DFT results

O3-ScNaO2 [R-3m, No. 166] | PET-OMat-S (machine-learned potential) | volume 12.0 Å³ per atom [experiment: volume = 11.77 Å³/atom (diffraction)]
Ta2SnCGe2 [I-4m2, No. 119] | DFT-PBEsol | formation energy 0.30 eV per atom
HfZrNb2N4 [P2/m], -1.6% biaxial strain in the (001) plane | DFT-PBE | density of states within about 0.2 eV of the Fermi level 0.341 states/eV per atom
vacancy-ordered double perovskite HfCs2Cl6, lattice parameters set to Cs2GeCl6 values | DFT-PBE | lowest optical phonon at the zone centre (negative if imaginary) 40.87 cm⁻¹ | mean electronic relative permittivity 2.796 | long-wavelength refractive index (mean over directions) 1.672 | birefringence (extraordinary less ordinary index) 0.000
CdSiSb2 [P4/mmm, No. 123] | SevenNet-0 (machine-learned potential) | lowest optical phonon at the zone centre (negative if imaginary) -45.97 cm⁻¹
HPbOCl [Pnma], +4.5% shear strain between [001] and [010] | rev-vdW-DF2 | hole mass (harmonic mean over directions) 1.535 m_e | energy relative to the unstrained cell 0.692 meV/atom | shear stress 0.289 GPa
Al2GaF9 [P-3m1, No. 164] | PET-MAD-S 1.6 (machine-learned potential) | volume 12.2 Å³ per atom
ordered Mg0.5Zn0.5O [Cm, No. 8] | DFT-PBEsol | volume 11.9 Å³ per atom
Hf2SrBaO6 [P4/mmm, No. 123], +3% equibiaxial strain in (001) | PET-OMat-S (machine-learned potential) | energy relative to the unstrained cell 26.78 meV/atom | mean in-plane stress, positive in tension 9.232 GPa
CsCrCl3 [P63/mmc] | DFT-PBE | net magnetic moment 0.80 μB per atom
AuSb3 [I4/mmm, No. 139] | PW91 | density of states within about 0.2 eV of the Fermi level 0.593 states/eV per atom | mean Fermi velocity 9.401 10⁵ m/s
Hf2GeSiO8 [P-4m2, No. 115] | AM05 | volume 24.3 Å³ per atom